Calculated properties

[Boltzmann equation in r2SCAN, with Cu's mass set to 6.9] CuBe2AlS4 (I-4), temperature: 300, grain: 20, mass of: Cu, mass: 6.9: κl,avg (T = 300 K, grain size 20 nm, BTE/r2SCAN, mass of one species altered) = 8.35 W/mK
[B3LYP] orthorhombic Li2Ti3Pd2AuTlAl2 (No. 44): computed band-gap energy = 1.33 eV
[PBEsol] rhombohedral Sc20Zr7N26 (No. 160): net magnetization = 0.00 μB per atom
[r2SCAN] Cu37Ga9Si6 (P3): net magnetization = 0.00 μB per atom
[perturbation theory (r2SCAN)] cubic Ra2HgSn (No. 225), temperature: 600, bands: hse06, carriers: holes, doping: 19: electronic dielectric constant supplied to AMSET = 32.8
[HSE06] tetragonal Hg2SiP2S (No. 119): computed Eg (direct) = 0.48 eV
[r2SCAN+U] orthorhombic CdVO3 (No. 62): mean atomic volume = 13.4 Å³ per atom; vs expt.: volume 13.39 Å³/atom (diffraction)
[r2SCAN, from the optical spectrum] CaLu4Hf3N8 (R-3m): Drude plasma frequency = 5.00 eV
[r2SCAN] HgGaAlSiAs4 (P222), (210) surface: surface formation energy = 0.65 J/m^2
[a fit to the RPA's screening (on r2SCAN's bands)] monoclinic GeSiAs2 (No. 6): screening parameter = 0.91 Å⁻¹
[r2SCAN+rVV10] trigonal Pr3Ge2Br (No. 164): bulk modulus = 47 GPa
[r2SCAN with the gap of HSE06, with independent particles] orthorhombic AgSi2SbAs2 (No. 36): k (film, λ = 365 nm) = 2.35, thin-film refractive index (n) at λ = 365 nm = 3.72
[r2SCAN] tetragonal Pd4Zn2As(001) slab (No. 123): work function φ = 5.09 eV
[r2SCAN] monoclinic Cs2ZrTe3 (No. 14): mass density = 4.78 g cm⁻³, signed distance to the hull of all other phases (positive above) = 12 meV/atom, cohesive energy = 3.58 eV atom⁻¹
[HSE06] NF3·3HF (P1): computed band-gap energy = 9.09 eV
[r2SCAN] cubic CoBe4Si (No. 216): mass density = 4.08 g cm⁻³, signed distance to the hull of all other phases (positive above) = 27 meV/atom, cohesive energy = 4.24 eV atom⁻¹, electronic density of states at the Fermi level N(EF) = 0.27 per eV per atom
[r2SCAN+rVV10] tetragonal Rb4Mn3ZrO2F10 (No. 123): net magnetization = 0.00 μB per atom
[r2SCAN] monoclinic Cs4SnO4 (No. 15): net magnetization = 0.00 μB per atom
[r2SCAN, of the electrons alone, at long wavelengths] rhombohedral Mg4SnW2O12 (No. 148): optical anisotropy Δn = 0.043, index of refraction (n) = 2.090
[r2SCAN] ilmenite sodium metaniobate: mean atomic volume = 12.8 Å³ per atom; vs expt.: volume 12.83 Å³/atom (diffraction)
[r2SCAN+rVV10] La4RuN5 (Immm): mean atomic volume = 16.6 Å³ per atom
[time-dependent r2SCAN] tetragonal W5B4C (No. 115): main EELS peak energy (TDDFT) = 27.4 eV
[r2SCAN] monoclinic BeCdZn2P4(11-1) slab (No. 7): surface formation energy = 0.59 J/m^2
[r2SCAN] Na2SrN6 (Immm): mean atomic volume = 14.2 Å³ per atom
[r2SCAN] Y3InS2 (P63/mmc): net magnetization = 0.00 μB per atom
[r2SCAN] MgV2N3 (P63/mmc): computed band-gap energy = 0.00 eV
[r2SCAN+U] tetragonal NiW2O6 (No. 136): computed Eg (direct) = 1.53 eV
[r2SCAN+rVV10] hexagonal BiTaS2 (No. 194): mean atomic volume = 21.5 Å³ per atom
[r2SCAN] rock-salt vanadium(IV) carbide(100) slab (No. 225): surface formation energy = 1.34 J/m^2; vs expt.: VC (Fm-3m): mean surface energy 1.35 J/m²
[r2SCAN] Pd7Ge (Fm-3m): shear modulus = 40 GPa, E-modulus = 112 GPa
[r2SCAN] orthorhombic Cs2MgCl4 (No. 62): formation energy from the elements = -2.26 eV atom⁻¹
[r2SCAN+U] NaCoO2 (P63mc): shear modulus = 98 GPa, E-modulus = 243 GPa